[r2SCAN+rVV10] ZnGaSbTe (R3m): total magnetic moment per atom = 0.00 Bohr magnetons per atom
[r2SCAN+rVV10] P4O9 (R-3c): volume = 12.2 A^3/atom
[r2SCANh] half-Heusler LiMgSb (F-43m, no. 216): calculated minimum vertical gap between the valence and conduction bands = 2.85 eV, calculated E_g (with SOC) = 1.70 eV, mass density = 3.50 g/cm^3, decomposition energy ΔE_d (compound minus competing phases) = -85 meV/atom
[r²SCAN] orthorhombic KAuO2 (potassium aurate(III)) (Pmmm, no. 47): mass density = 7.01 g/cm^3, cohesive energy per atom = 3.40 eV atom⁻¹ [measured: density = 7.06 g/cm³ (X-ray powder diffraction)]
[r²SCAN] trigonal BaCa2MgSi2O8 (P-3, no. 147): E_form = -3.27 eV atom⁻¹
[r2SCAN+D4] tetragonal HgAu2O2 (P41212, no. 92): total magnetic moment per atom = 0.00 Bohr magnetons per atom
[GGA-PBE] cubic cobalt diselenide (Pa-3, no. 205): volume = 16.7 A^3/atom [measured: volume = 16.76 Å³/atom (diffraction)]
[r2SCAN+U] orthorhombic Rb3FeO4 (Imm2, no. 44): total magnetic moment per atom = 0.38 Bohr magnetons per atom
[r²SCAN] tetragonal MnRhIrGe (P4/nmm, no. 129) (remark: the magnetic order is undecided): maximum atomic magnetic moment μ_max = 3.85 μ_B, magnetization = 1.05 T, magnitude of the spin polarization at the Fermi level = 91 %, E(lowest non-FM order) − E(FM) = 1 meV per magnetic atom
[r²SCAN] beta-tricalcium dinitride: mass density = 2.72 g/cm^3, decomposition energy ΔE_d (compound minus competing phases) = 17 meV/atom, cohesive energy per atom = 4.10 eV atom⁻¹ [measured: Ca3N2 (hexagonal): density = 2.63 g/cm³ (290 K)]
[GGA-PBE] monoclinic Nd2FeOs3B4 (C2, no. 5): K_0 = 178 GPa
[r²SCAN] Ba2Zn2GaGe (P-6m2): total magnetic moment per atom = 0.03 Bohr magnetons per atom